HgZnS2 (space group P3m1), phosphorus on the sulfur site (site 2 of 6), site fraction 1/18
functional: PBEsol+D3(BJ)
calculated energy gap between occupied and unoccupied states: 0.000 eV

WMo3S6Se2 (space group P3m1), neutral Mo vacancy (site 1 of 3), 36-atom cell
functional: PBE+D3(BJ)
remark: doubtful: the moment doesn't fit the electron count, so bands are partly filled on this k-mesh
calculated energy gap between occupied and unoccupied states: 0.000 eV

MnFeCo6Si8 (space group R3)
functional: DFT-LDA
DOS within ~0.4 eV of EF: 0.672 states/eV per atom
spin polarisation in the vicinity of the Fermi level: -8.93 %
maximum spin magnetic moment on a single atom: 0.272 μB

LaPt5 (space group P6/mmm), barium on the lanthanum site, Ba doping level: 16.7%
functional: GGA-PBEsol
DOS within ~0.4 eV of EF: 0.646 states/eV per atom

Ti2CSe2 (space group I4/mmm)
functional: optB88-vdW
atomic volume: 19.8 Å³ per atom

SrAlSi (11-20) (space group P-6m2), film thickness 8.5 Å
functional: r2SCAN+D4
remark: doubtful: it includes the strain energy of another functional's geometry
E_surf: 1.06 J m-2

MgGeO3 (100) (space group C2/m), film thickness 10.7 Å
functional: GGA-PBEsol
E_surf: 0.93 J m-2

Al2AsP (space group P3m1), neutral phosphorus vacancy defect, 36-atom supercell, elemental reference states
functional: PBE+D3(BJ)
remark: doubtful: it includes the strain energy of another functional's geometry
formation energy: 4.39 eV

BaSrO2 (space group R-3m), (11-20) surface, 7.6 Å film
functional: HSE06@PBE
ionization energy: 4.10 eV

TaVP2O10 (space group Cm)
functional: MS2
remark: doubtful
conduction-band effective mass: 4.00 m_0

SrFe2As2 (space group I4/mmm)
functional: MACE-MPA-0 (machine-learned potential)
atomic volume: 18.0 Å³ per atom
observed: volume = 19.04 Å³/atom (diffraction)

LaZn2 (110) (space group Imma), film thickness 7.9 Å
functional: GGA-PBEsol
DOS within ~0.2 eV of EF: 0.767 states/eV per atom

zinc-blende AlN, selenium on the nitrogen site, site fraction 1/27
functional: r²SCAN
calculated maximum bandgap in the neighbourhood of the Fermi energy: 3.473 eV
calculated energy gap between occupied and unoccupied states: 0.000 eV
observed: undoped AlN (zincblende, F-43m): band gap = 5.34 eV

As2Te3 (space group C2/m), sheet, 3 layers
functional: PBE+D3(BJ)
mean nearest-neighbour distance: 2.742 angstrom
distance between the outermost atomic planes: 20.23 angstrom
mean interlayer spacing ⟨d⟩: 7.012 angstrom

beta-BaZn2As2 (101) (space group I4/mmm), film thickness 7.8 Å
functional: GGA-PBE
ionization energy: 4.31 eV

GeSi9 (space group R3m), As substituting for Si (site 4 of 9), 1 in 27
functional: GFN1-xTB (tight binding)
calculated maximum bandgap in the neighbourhood of the Fermi energy: 0.517 eV
calculated energy gap between occupied and unoccupied states: 0.000 eV

3C-SiC (space group F-43m)
functional: HSE06@PBE
calculated bandgap energy: 2.26 eV
observed: band gap = 2.3 eV (3C, indirect)

RhCo (10-10) (space group R-3m), film thickness 5.3 Å
functional: GGA-PBEsol
work function Φ: 4.77 eV

zincospiroffite (Zn2Te3O8), (001) facet, film thickness 17.3 Å
functional: GGA-PBEsol
mean nearest-neighbour distance: 1.922 angstrom
vertical distance between the film's topmost and bottommost nuclei: 16.58 angstrom
smallest interatomic separation: 1.857 angstrom

Ge5STe4 (space group Cm)
functional: GGA-PBEsol
Debye temperature derived from elastic moduli: 258.6 K

InGaSeTe (space group R3m), sheet, 3 layers
functional: r2SCAN+D3(BJ)
energy of cleavage: 0.28 J m-2

Ga2InSb3 (space group P3m1)
functional: GGA-PBEsol
calculated bandgap energy: 0.00 eV

La2WO6 (11-20) (space group R-3), film thickness 9.6 Å
functional: GGA-PBE
E_surf: 0.61 J m-2

B1 PbSe, neutral selenium vacancy defect, 32-atom supercell
functional: AM05
remark: doubtful: the moment doesn't fit the electron count, so bands are partly filled on this k-mesh
total magnetic moment per cell: 0.750 μB
maximum spin magnetic moment on a single atom: 0.042 μB

Li2ZnSi3 (11-20) (space group P3m1), film thickness 8.1 Å
functional: optB86b-vdW
DOS within ~0.2 eV of EF: 0.274 states/eV per atom

orthorhombic GeS, two-dimensional structure, 4-layer stack
functional: PBE0@PBE
conduction band minimum below the vacuum level: 3.01 eV
observed: GeS (Pnma): electron affinity = 4.11 eV (photoemission ionisation energy minus band gap)

Sc3BiO4Se2 (space group Amm2)
functional: GGA-PBEsol
remark: doubtful: the cell and its end members may not have kept one structure
formation energy referenced to the I4/mmm phases of Bi2O2Se and Sc2O2Se: 33.57 meV/atom

Y2ScInN4 (11-20) (space group R-3m), film thickness 6.7 Å
functional: GGA-PBEsol
E_surf: 2.06 J m-2

Bi3SbTe6 (space group Pm), sheet, 2 layers
functional: HSE06@PBE
calculated minimum direct energy gap: 0.786 eV

PtSnS (001) (space group P213), film thickness 9.2 Å
functional: GGA-PBEsol
E_surf: 1.00 J m-2

ZnSnO3 (space group C2/m), bismuth on the tin site, site fraction 1/6
functional: GGA-PBEsol
calculated maximum bandgap in the neighbourhood of the Fermi energy: 0.962 eV
calculated energy gap between occupied and unoccupied states: 0.000 eV
observed: ZnSnO3 (phase not stated): band gap = 3.5 eV (1e+20 carriers per cm³)

PdCoNi5AgIn4 (space group Pmm2)
functional: GGA-PBE
Co–neighbour distance averaged over the 10 closest atoms: 2.640 angstrom